Computed values

Within DFT-HSE06, YTaO4 [Cmc21] is found to have a calculated E_g (direct) of 5.488 eV. When YTaO4 (C2/c) is measured, the optical gap is 5.0 eV (single crystal, absorption edge from Tauc plots of polarized transmittance). Within DFT-PBEsol, Cs₂PbS₂O₈ [#166] is found to have a calculated E_g (direct) of 4.453 eV. Mg₂Zn₂S₃Te [#38] (4 GPa) was studied in DFT-HSE06, where its calculated E_g (direct) equals 2.076 eV. Within M06-2X, ordered Mg₀.₅Zn₀.₅O [#156] (under uniaxial strain of +4.5% in the [0001] direction) is found to have a calculated E_g (direct) of 6.651 eV. When Mg0.5Zn0.5O (alloy, P63mc) is measured, the band gap is 4.5 eV (film). lanthanum copper oxysulfide [#129] was studied in evGW@r²SCAN, where its calculated E_g (direct) equals 3.412 eV. Experiment gives it a band gap of 3.1 eV. Within DFT-HSE06, Sr2AuAs [R3m] is found to have a calculated E_g (direct) of 0.936 eV. Within DD-r²SCANH, LaAgCdSb₂ [#156] is found to have a calculated E_g (direct) of 1.043 eV. Ra₂AsI [#166] (under uniaxial strain of -3% in the [11-20] direction) was studied in DD-r²SCANH, where its calculated E_g (direct) equals 2.325 eV.